* Na3Er3TeS8 [R-3m]: DFT-r2SCAN V/N 23.6 Å3/atom
* Cs2Ba2NpO6 [C2/m]: r²SCAN+U V/N 23.4 Å3/atom
* C11H8AgN5O3 [P-1]: r²SCAN+rVV10 V/N 9.9 Å3/atom
* LaAuZn2Ge [I4mm]: DFT-r2SCAN V/N 20.2 Å3/atom
* Sr4AgGa3 [Pmm2]: DFT-r2SCAN V/N 31.4 Å3/atom
* CaFe5O7 [P21/m]: r²SCAN+U V/N 10.8 Å3/atom [observed: CaFe5O7 (Cmcm): volume 10.59 Å³/atom (diffraction)]
* RbTlTe2Se4 [I-42m]: r²SCAN+rVV10 V/N 30.9 Å3/atom
* Sr2EuSbO6 [R-3]: DFT-r2SCAN V/N 14.5 Å3/atom
* Np(SeO3)2 [P21/c]: DFT-r2SCAN V/N 14.8 Å3/atom [observed: volume 14.45 Å³/atom (296 K, diffraction)]
* Rb2KAgF6 [I4/m]: DFT-r2SCAN V/N 18.4 Å3/atom
* ThNbC2 [Pnma]: DFT-r2SCAN V/N 15.1 Å3/atom
* SrPbGeO4 [P212121]: DFT-r2SCAN V/N 15.7 Å3/atom
* FeOsO4 [I41md]: r²SCAN+U V/N 10.7 Å3/atom
* SrLa3Au2 [Pmc21]: DFT-r2SCAN V/N 31.4 Å3/atom
* MgCd2I6 [C2/m]: r²SCAN+rVV10 V/N 35.5 Å3/atom
* CuHgPO4 [C2/m]: DFT-r2SCAN V/N 13.8 Å3/atom
* NaLi2LaBr6 [R3]: r²SCAN+rVV10 V/N 28.1 Å3/atom
* CaCu4S3 [Cmcm]: DFT-r2SCAN V/N 16.4 Å3/atom
* Ni5VO4(BO3)2 [Pmc21]: r²SCAN+U V/N 9.3 Å3/atom
* Mn16SiC4 [C2/m]: DFT-r2SCAN V/N 11.3 Å3/atom [observed: volume 10.61 Å³/atom (293 K, diffraction)]
* Mn2Ta9S6 [P-62m]: DFT-r2SCAN V/N 18.0 Å3/atom
* Sc5P4Se [I4/m]: DFT-r2SCAN V/N 19.1 Å3/atom
* Fe23O25 [P-1]: r²SCAN+U V/N 10.3 Å3/atom
* CaYPt2 [Amm2]: DFT-r2SCAN V/N 22.4 Å3/atom